DFT results

compound & symmetry & case & functional & remark & result & measured \\
\hline
As2 O2 Sr2 Zn3 & #139 & - & HSE06 & - & theoretical minimum direct band gap 1.57 eV; theoretical band gap in the presence of spin-orbit coupling 1.41 eV; density 5.76 g/cm3; energy relative to competing phases 4 meV/atom & - \\
K2 O3 Zr1 & #62 & - & HSE06 & - & theoretical minimum direct band gap 5.38 eV & - \\
Ge3P4 & P-43m & - & HSE06 & - & theoretical minimum direct band gap 0.81 eV; theoretical band gap in the presence of spin-orbit coupling 0.77 eV & - \\
perovskite GdTiO₃ & - & - & r²SCAN & - & theoretical minimum direct band gap 0.19 eV & - \\
K1 Lu1 O8 W2 & #15 & - & r²SCAN & - & theoretical minimum direct band gap 3.98 eV & - \\
Ga1 Mg2 N4 Sb1 & #31 & - & HSE06 & - & theoretical minimum direct band gap 2.68 eV & - \\
Al2 In1 N3 & #186 & no spin & r²SCAN & - & theoretical minimum direct band gap 1.72 eV & - \\
Na2AgGdBr6 & C2 & - & HSE06 & - & theoretical minimum direct band gap 4.43 eV & - \\
Cr1 Ho1 O3 & #62 & - & HSE06 & 4f levels left out & theoretical minimum direct band gap 4.52 eV & band gap = 3.26 eV (orthorhombic GdFeO3-type perovskite, powder, 300 K, UV-Vis-NIR absorption) \\
MnGeO₃ ilmenite & - & - & HSE06 & - & theoretical minimum direct band gap 3.65 eV; theoretical band gap in the presence of spin-orbit coupling 3.55 eV & - \\
La1 Sc1 Se3 & #62 & - & HSE06+D3 & - & theoretical minimum direct band gap 0.55 eV; theoretical band gap in the presence of spin-orbit coupling 0.48 eV; density 6.03 g/cm3; energy relative to competing phases -8 meV/atom & - \\
In2ZrSe3 & P21/m & - & HSE06 & - & theoretical minimum direct band gap 0.47 eV & - \\
Al2 Be1 N4 Si1 & #7 & - & HSE06 & - & theoretical minimum direct band gap 6.55 eV; density 3.28 g/cm3; energy relative to competing phases 19 meV/atom & - \\
YMoN3 & C2/c & - & HSE06 & - & theoretical minimum direct band gap 3.23 eV & - \\
As4 Ga4 S1 Zn1 & #160 & - & HSE06 & - & theoretical minimum direct band gap 1.50 eV & - \\
Ba3 O13 V4 & #15 & - & r²SCAN+U & - & theoretical minimum direct band gap 3.46 eV; theoretical band gap in the presence of spin-orbit coupling 3.41 eV & - \\
KCdAs & P4/nmm & - & HSE06 & - & theoretical minimum direct band gap 0.90 eV & - \\
Bi2 Se5 Sr2 & #62 & - & HSE06 & - & theoretical minimum direct band gap 1.44 eV & - \\
Ca1 F4 Zn1 & #88 & - & HSE06 & - & theoretical minimum direct band gap 7.63 eV; density 3.87 g/cm3; energy relative to competing phases 6 meV/atom & - \\
Sc2 Se2 Te1 & #71 & - & HSE06+D3 & - & theoretical minimum direct band gap 1.96 eV; theoretical band gap in the presence of spin-orbit coupling 0.89 eV; density 4.95 g/cm3; energy relative to competing phases 50 meV/atom & - \\
Cd1 Mg2 Se5 Zn2 & #44 & - & r²SCAN+rVV10 & - & theoretical minimum direct band gap 1.96 eV & - \\
I6 Na2 Nb1 & #150 & - & HSE06 & - & theoretical minimum direct band gap 1.09 eV & - \\
Hg3 Mg8 Ru1 S12 & #1 & - & HSEsol & - & theoretical minimum direct band gap 1.82 eV; density 3.87 g/cm3 & - \\
SrSiO3 & P-1 & - & HSE06 & - & theoretical minimum direct band gap 6.27 eV & - \\
Ge1 Se2 Sr1 & #26 & - & r²SCAN+rVV10 & - & theoretical minimum direct band gap 0.97 eV & - \\
Sr2SeS & R-3m & - & HSE06 & - & theoretical minimum direct band gap 3.73 eV & - \\
Sr2MgWO6 & I4/m & - & HSE06 & - & theoretical minimum direct band gap 4.50 eV & optical gap = 3.6 eV (onset of absorption, approximate) \\
Bi3TaO7 & C2221 & - & HSE06 & - & theoretical minimum direct band gap 3.53 eV & - \\
CrBr2Cl & C2/m & - & HSE06 & - & theoretical minimum direct band gap 3.08 eV & - \\
ThTi7O16 & P1 & - & r²SCANh & - & theoretical minimum direct band gap 3.99 eV; theoretical band gap in the presence of spin-orbit coupling 3.91 eV; density 4.95 g/cm3; energy relative to competing phases 73 meV/atom & - \\
Bi1 O3 Sr1 & #146 & - & HSE06 & - & theoretical minimum direct band gap 2.96 eV & - \\
Al1 Ga1 O3 & #155 & - & HSE06 & - & theoretical minimum direct band gap 6.21 eV; theoretical band gap in the presence of spin-orbit coupling 6.05 eV; density 5.31 g/cm3; energy relative to competing phases 26 meV/atom & Al1 Ga1 O3 (alloy, R-3c): band gap = 6.45 eV (film, XPS energy-loss onset) \\